Compound, Space group, Case, Theory, Remark, Atomic volume [Å3/atom], observed
NiGaO3, "P6_3/mmc, no. 194", -1% biaxial strain parallel to (11-20), SevenNet-0 (machine-learned potential), -, 10.3, -
Mg2In, "I4/mmm, no. 139", -, OFR2, -, 22.2, -
MgCd2Se3, "Cmc2_1, no. 36", -2% biaxial strain parallel to (001), PBEsol, -, 26.8, -
CaSrSb, "I4/mmm, no. 139", -, MS-PBEl, -, 36.1, -
PtTe, "R-3m, no. 166", -, LDA, -, 22.1, volume 22.65 Å³/atom (diffraction)
HgMg3S2Te2, "R3m, no. 160", -, r2SCAN, -, 28.4, -
LaMgNi2Ga2, P-3m1, at 6 GPa, BLYP, -, 17.9, -
Zr2CN4, "P-3m1, no. 164", -, HSE06, doubtful, 12.5, -
AgCuZnSiS4, "I-4, no. 82", -, SOGGA11, -, 19.7, -
AgBrCl, "P2_1/m, no. 11", +1% [010] uniaxial strain, GFN1-xTB (tight binding), doubtful: it relaxed to a cell whose proportions differ from the given one's by over 8%, 25.7, -
Tl2MgSiS4, "I-42m, no. 121", -, PET-OMAD-S (machine-learned potential), -, 23.1, -
La4Sc4SeS, "C2/m, no. 12", -, SevenNet-l3i5 (machine-learned potential), -, 26.6, -
Li2ZnSnS4, "I-42m, no. 121", -, PBEsol, -, 20.8, -
ZnAl2SnO6, "R3, no. 146", -, r2SCAN, -, 9.7, -
Bi6WO12, "R-3, no. 148", -, MACE-MPA-0 (machine-learned potential), -, 15.9, -
Sr2Ir2GaSn, "P4mm, no. 99", -, r2SCAN, -, 24.8, -
KAgCu2Br4, "I222, no. 23", -, vdW-DF3-opt2, -, 27.1, -
V6CuPd, Pm-3, -, BEEF-vdW, -, 13.6, -
Al2In3Ga3N8, P3m1, -, r2SCAN, -, 12.7, -
barium aluminum tantalate (Ba2AlTaO6), "Fm-3m, no. 225", pressure: 15 GPa, r2SCAN, -, 11.8, -
Na2Li2SnO4, "C2/m, no. 12", -1.5% [100] uniaxial strain, r2SCAN, -, 11.6, -
Sr2IrPtGe6, Amm2, -, HSE06, -, 20.3, -
TaNb3AsBi3, "Pmm2, no. 25", -2.4% [010] uniaxial strain, PBEsol, -, 21.1, -
AgAl7, C2/m, -, PET-OMat-S (machine-learned potential), -, 16.7, -